Formula & Space group & System & experiment & Functional & Remark & Result \\
\hline
LiCa2La3Co3Cu3 & C2 & - & - & PET-OMat-S (machine-learned potential) & - & bulk elastic modulus 42 GPa \\
AuCdCuSnTe$_4$ & I$\bar{4}$, #82 & - & - & HSE06 & - & computed band gap E$_g$ 0.35 eV \\
Ba$_2$Cd$_3$Ge$_4$Zn & C222, #21 & - & - & LDA & doubtful: it includes the strain energy of another functional's geometry & formation energy -0.42 eV atom⁻¹ \\
galena (PbS) & Fm-3m & - & volume 25.91 Å³/atom (150 K, diffraction) & r2SCAN+rVV10 & - & average volume per atom 26.2 Å³/atom \\
I$_6$K$_2$LiY & R3, #146 & - & - & PBEsol & - & elastic stiffness constant C$_{13}$ 10.26 GPa; elastic stiffness constant C$_{33}$ 18.16 GPa; elastic stiffness constant C$_{44}$ 5.78 GPa; Poisson's ratio (Hill) 0.342; longitudinal sound velocity v$_l$ (polycrystalline) 2.354 km s⁻¹; polycrystalline shear wave velocity 1.153 km s⁻¹ \\
FeAgNi & I4mm & - & - & PBEsol+SOC & - & magnetic moment 1.08 Bohr magnetons per atom \\
AuLa$_2$LiO$_2$Se$_2$ & P$\bar{4}$m2, #115 & - & - & PBEsol & - & Debye temperature from elastic constants 267.9 K \\
BiCdFSr & P4/nmm, #129 & ε_[110] = -1%, uniaxial & - & r2SCAN & - & lowest zone-center optical phonon frequency (negative if imaginary) 42.50 cm-1 \\